Computed values

Task: estimate the PET-OMAD-S (machine-learned potential) result for W$_2$Mo$_2$P$_5$As$_3$ [Cm].
Answer: shear modulus (Hill average) 103.8 GPa, Young's modulus (Hill average) 259.2 GPa, Poisson's ratio (Hill average) 0.249, longitudinal speed of sound in a polycrystal 6.047 km/s, transverse speed of sound in a polycrystal 3.497 km/s and elastic Debye temperature 465.4 K

Q: What does EAM (force field) give for PtPd2Al [Fmmm] (remark: doubtful)?
A: The lowest optical phonon at the zone centre (negative if imaginary) is 66.26 cm⁻¹.

Task: estimate the r2SCAN result for UAgSi [P6$_3$/mmc] (remark: doubtful).
Answer: energy of formation -0.1 eV/atom

Task: estimate the PET-OMAD-S (machine-learned potential) result for Hf2Si2CGe3 [Cmm2].
Answer: lowest optical phonon at the zone centre (negative if imaginary) -52.77 cm⁻¹

Q: What does AM05 give for Fe$_2$CoNiGe$_8$ [Immm] (+1.6% biaxial strain in the (010) plane, other dimensions held)?
A: The computed band gap is 0.0 eV.

Q: What does PBEsol give for SnPb$_2$Si$_{13}$ [P$\bar{4}$2m] (-2.4% biaxial strain in the (001) plane)?
A: The computed band gap is 0.0 eV.

Q: What does MACE-MPA-0 (machine-learned potential) give for MoAu$_8$ [I4/mmm] (remark: doubtful: it relaxed to a cell whose proportions differ from the given one's by over 8%)?
A: The bulk modulus is 137 GPa.

Q: What does HSE06 give for antifluorite magnesium germanide [Fm$\bar{3}$m]?
A: The computed band gap is 0.5 eV.
When it is measured, the band gap is 0.54 eV (antifluorite, 298 K).

Task: estimate the PET-OMat-S (machine-learned potential) result for MgTaPtAu [P4/mmm].
Answer: volume 17 Å³/atom

Q: What does SG4 give for Pt$_7$Al [Fm$\bar{3}$m]?
A: The lowest optical phonon at the zone centre (negative if imaginary) is 54.34 cm⁻¹.

Q: What does PBEsol give for Ta$_5$WSi$_8$ [Amm2]?
A: The volume is 15 Å³/atom.

Task: estimate the HSE06 result for RbNaZnO2 [C2/c].
Answer: energy of formation -1.4 eV/atom

Task: estimate the r2SCAN-L result for Co$_3$PtPd [R3m] (spins ferromagnetic).
Answer: net moment 1.2 μB/atom

Q: What does r2SCAN+D4 give for alpha-PbO2-type magnesium hydride (-1.6% uniaxial strain along [010])?
A: The volume is 10 Å³/atom.
In experiments on unstrained MgH2 (P42/mnm), the volume is 10.27 Å³/atom (diffraction).

Task: estimate the PBEsol result for TiTa$_4$Fe$_5$ [P4/mmm].
Answer: density 12.82 g/cm³, mean distance to the nearest neighbour 2.600 Å, lattice constant a 3.005 Å, lattice constant c 15.07 Å and mean distance from the Fe site to its 8 nearest neighbours 2.605 Å

Q: What does PET-OMat-S (machine-learned potential) give for Sn$_7$Ge$_4$Si [P3m1]?
A: The lowest optical phonon at the zone centre (negative if imaginary) is 23.19 cm⁻¹.

Task: estimate the vdW-DF2 result for Tl$_2$SrZn$_2$S$_4$ [C2/m].
Answer: hole mass (harmonic mean over directions) 0.581 m_e

Q: What does HSE06 give for magnesium orthosilicate [P$\bar{3}$m1]?
A: The energy of formation is -2.9 eV/atom.
Measurements on Mg2SiO4 (Pnma) find a formation enthalpy of -2174 kJ/mol, or -3.2189 eV/atom (298 K).

Task: estimate the HSE06 result for cubic ScPb$_2$TaO$_6$ (at 6 GPa).
Answer: lattice constant a 8.043 Å, density 9.398 g/cm³, mean distance to the nearest neighbour 2.150 Å and shortest distance from Pb to another atom 2.844 Å
In experiments on ScPb2TaO6 (Fm-3m) at ambient pressure, a = 8.136 Å (powder X-ray diffraction).

Task: estimate the LDA result for PdCu$_2$Ag [P4/mmm].
Answer: energy of formation 0.0 eV/atom

Task: estimate the PET-OMat-S (machine-learned potential) result for Sc$_3$Ti$_5$C$_8$ [R$\bar{3}$m].
Answer: volume 11 Å³/atom

Task: estimate the PBEsol result for TiRhPtZn [I$\bar{4}$m2].
Answer: energy of formation -0.8 eV/atom

Task: estimate the r2SCAN result for Zr$_4$GaB [P4/mcc] (at 5 GPa).
Answer: lattice constant a 6.318 Å, lattice constant c 5.335 Å, density 6.946 g/cm³, mean distance to the nearest neighbour 2.617 Å, shortest distance from Ga to its first shell of neighbours 2.668 Å and longest distance from Ga to its first shell of neighbours 2.842 Å

Q: What does PBEsol give for ScLu5N6 [C2/m]?
A: The mean distance from the Sc site to its 6 nearest neighbours is 2.302 Å.